Simulation summary

Calculations on AlSiGeNbO8 (I-4m2, #119) with DFT (LDA) yield an elastic Debye temperature of 605.9 K. Calculations on HfTiSn2O8 (P3m1, #156) (+1% uniaxial deformation along [0001]) with DFT (PBE) yield an energy relative to the unstrained cell of 0.442 meV/atom and a uniaxial stress, positive in tension of 0.552 GPa. With DFT (PBE), we obtain for W3CrO12 (Pmm2, #25) (in the W3MoO12 lattice) (remark: doubtful) a mean distance to the nearest neighbour of 1.804 Å and a mean distance from the Cr site to its 5 nearest neighbours of 1.788 Å. With DFT (LDA), we obtain for ordered Cd0.2Zn0.8S (R3m, #160) a computed smallest direct gap of 1.625 eV. Experimentally, Cd0.2Zn0.8S (alloy, F-43m) has a band gap of 3.25 eV (film, 190 nm, optical absorption).